DFT results

SnMg2GeO6 (R3)
functional: rigid-ion Morse (force field)
G_VRH: 78.96 GPa
modulus of elasticity (Hill average): 204.3 GPa
elastic modulus C11: 328.5 GPa
elastic modulus C12: 130.3 GPa
elastic modulus C13: 85.13 GPa
elastic modulus C33: 251.3 GPa

Co (Fm-3m)
functional: vdW-DF2
bulk modulus: 178 GPa
observed: bulk modulus 187 GPa (fcc)

intermetallic TiNbRu2 (Fm-3m)
functional: DFT-PBEsol
⟨vF⟩: 3.245 10⁵ m/s

intermetallic MnCoPt3Ni3 (P-4m2)
functional: DFT-PBE
N(E) within ~0.2 eV of EF: 1.032 states/eV per atom
spin polarization near the Fermi level: -56.97 %
largest single-site spin moment (m_max): 3.624 Bohr magnetons

magnesium cadmium zinc oxide MgCdZnO3 (P3m1)
functional: MACE-MPA-0+D3(BJ) (machine-learned potential)
bulk modulus: 111 GPa

intermetallic LaAg (Pm-3m)
functional: DFT-r2SCAN
N(E) within ~0.2 eV of EF: 0.844 states/eV per atom
⟨vF⟩: 5.329 10⁵ m/s
G_VRH: 16.89 GPa
modulus of elasticity (Hill average): 45.98 GPa
elastic modulus C11: 69.80 GPa
elastic modulus C12: 47.73 GPa
observed: C11 60.3 GPa (270 K, elastic constant measurement), C12 43.2 GPa (270 K, elastic constant measurement)

GaGe2SbS5, 2D form
functional: DFT-PBE
remark: doubtful
CBM depth below vacuum: 5.00 eV

intermetallic BiSn (Fm-3m)
functional: rSCAN
cell volume per atom: 31.6 Å³/atom

Al4P3As (Pm), -0.75% biaxial strain parallel to (100)
functional: DFT-PBEsol
cell length a: 9.587 Å
cell parameter along the b axis: 3.876 Å
cell parameter along the c axis: 9.493 Å
density ρ: 2.746 g/cc
mean NN distance: 2.369 Å
minimum distance from Al to its nearest neighbors: 2.353 Å

GeHfO4 (P2_1/m)
functional: SevenNet-0 (machine-learned potential)
frequency of the lowest Γ-point optical mode (negative values denote imaginary frequencies): 21.54 cm-1

cadmium mercury sulfide Cd2HgS3 (Imm2), -0.75% biaxial strain parallel to (001)
functional: MACE-MPA-0+D3(BJ) (machine-learned potential)
cell volume per atom: 25.5 Å³/atom

Cd3SSeTe (P3m1)
functional: SCAN
remark: doubtful: the gap is so narrow that the bands may be inverted
me*: 0.08 m_0